We ran HSE06@PBE on Sr3ZrSn2O9 (#65) (on the lattice of Ba3ZrSn2O9) and found that its calculated smallest direct gap is 3.688 eV.
When GeTiO4 (#109) is calculated with PBE, the volume is 10.3 Å³ per atom.
When YHg (#221) is calculated with PBE, the bulk modulus is 66 GPa.
We ran revTPSS on CoFe3B4 (#6) and found that its density of states within about 0.2 eV of the Fermi level is 0.645 states/eV per atom, its spin polarisation near the Fermi level is -66.73 % and its largest spin moment on one atom is 1.371 μB.
We ran WC on ordered Hf0.5Zr0.5O2 (#115) and found that its volume is 11.0 Å³ per atom.
We ran PBE on Sr2MgTeO6 (#12) (remark: doubtful) and found that its hole mass (harmonic mean over directions) is 1.632 m_e.
When CdHgSeTe (#156) (-2% biaxial strain in the (0001) plane) is calculated with PBE+SOC, the energy relative to the unstrained cell is 5.914 meV/atom and the mean in-plane stress, positive in tension is -1.436 GPa.
When Be2TaVC2 (#187) (+1.5% biaxial strain in the (10-10) plane) is calculated with PBE, the volume is 8.9 Å³ per atom.
When Na2PdC2 (#164) is calculated with PBE (remark: doubtful: the cell isn't fully relaxed), the volume is 18.7 Å³ per atom.
When SnHf3Se8 (P-4) is calculated with WC (remark: doubtful: it includes the strain energy of another functional's geometry), the formation energy is -0.75 eV per atom.
We ran HSE06@PBE on 4H-SiC (P63mc) (at 10 GPa) and found that its calculated band gap is 3.19 eV. Experiment gives SiC (4H polytype, P63mc) at ambient pressure a band gap of 3.26 eV.
When Fe4Co3Ni (P4/mmm) (+1.5% uniaxial strain along [110]) is calculated with EAM (force field), the volume is 11.4 Å³ per atom.
When a 2D form of PtS2 is calculated with PBE, the calculated band gap is 1.82 eV.
When Ta3Al3C5 (#194) (+0.5% uniaxial strain along [1-100]) is calculated with PBEsol, the volume is 11.1 Å³ per atom.
When Hf3N4 (#220) is calculated with r2SCAN, the bulk modulus is 149 GPa. As measured, Hf3N4 (cubic (c-Hf3N4), I-43d) has a bulk modulus of 227 GPa.
When ordered Cd0.5Hg0.5S (#156) (P3m1 order with 33% unlike pairs) is calculated with TPSS (remark: doubtful: it includes the strain energy of another functional's geometry), the formation energy is -0.34 eV per atom.